| compound | symmetry | case | theory | remark | net magnetic moment [μB/atom] | experimental value |
|---|---|---|---|---|---|---|
| CdMnCl4 | - | atomically thin sheet | PBEsol | - | 0.83 | - |
| TiHf2NbO8 | Cmm2 | - | vdW-DF2 | - | 0.08 | - |
| Sb2TiAlO6 | Pmm2 | at a pressure of 2.5 GPa | PBE | - | 0.06 | - |
| ordered MnTe0.75Se0.25 | Pm-3m | - | LDA | not the ground state | 2.16 | - |
| NaCrVO4 | Pnma | - | r2SCAN | - | 0.57 | - |
| MoCr3O8 | Cmmm | at a pressure of 6 GPa | PBEsol | - | 0.66 | - |
| YTiO3 | R-3c | - | LAK | - | 0.20 | YTiO3 (phase not stated): saturation moment per atom = 0.168 μB (single crystal, 4.2 K) |
| RuCo4Ni2 | Cm | -1.6% (010) biaxial strain | PBEsol | - | 0.96 | - |
| ErNi4Ag | F-43m | -0.5% (001) biaxial strain | r2SCAN | doubtful | 0.74 | - |
| CrSnTe3 | - | atomically thin sheet | MS2 | - | 0.60 | - |
| K2Fe2V4O13 | C2/m | - | r2SCAN | - | 0.00 | - |
| Cr2O3 | R-3c | - | SCAN | - | 0.00 | - |
| La3Mn2Sn7 | P2/m | - | PBE | - | 0.00 | - |
| CdFeOS | R3m | -1.5% axial strain along [0001] at fixed cross-section | PBEsol | - | 0.93 | - |
| Fe2AlB2 MAB phase | - | - | r2SCAN | - | 0.60 | saturation moment per atom = 0.48 μB (2 K, saturation magnetisation) |
| AlBiFe2O6 | R3 | - | PBE | - | 0.00 | - |